HSEsol predicts that GeC (R3̄m, #166) (+3% uniaxial strain along [1-100]) has a calculated smallest direct gap of 2.071 eV.
r2SCAN meta-GGA gives bcc Rb (at 3 GPa) a volume of 58.8 Å³/atom. As measured, Rb (Im-3m) at ambient pressure has a volume of 88.37 Å³/atom (77 K, diffraction).
vdW-DF gives fluorite-type NiSi₂ a density of states within about 0.2 eV of the Fermi level of 0.314 states/eV per atom and a mean Fermi velocity of 7.230 10⁵ m/s.
r2SCAN meta-GGA gives wurtzite CdSe (P63mc) a lattice constant a of 4.343 Å, a lattice constant c of 7.084 Å, a density of 5.492 g/cm³, a mean distance to the nearest neighbour of 2.657 Å and a shortest distance from Cd to another atom of 2.657 Å. Experimentally, CdSe (P63mc) has a = 4.3, c = 7.01 Å (wurtzite, 300 K) and a density of 5.66 g/cm³ (cadmoselite, wurtzite type, X-ray density).
GFN1-xTB (tight binding) gives GaIn₂N₃ (P3̄m1, #164) (+1% biaxial strain in the (0001) plane) an energy relative to the unstrained cell of 1.674 meV/atom and a mean in-plane stress, positive in tension of 2.007 GPa.
DFT (PBEsol) predicts that B2 YMg has an electron-phonon coupling constant λ of 0.540 and an electrons' mean free path at 300 K of 2.668 nm.
DFT (PBEsol) predicts that Ti3AlC (Pm-3m) has a lattice constant a of 4.141 Å, a density of 4.269 g/cm³ and a mean distance to the nearest neighbour of 2.242 Å. Experiment gives Ti3AlC (Pm-3m) a = 4.156 Å (powder).
r2SCAN meta-GGA predicts that 2H-SiGe has a volume of 21.3 Å³/atom.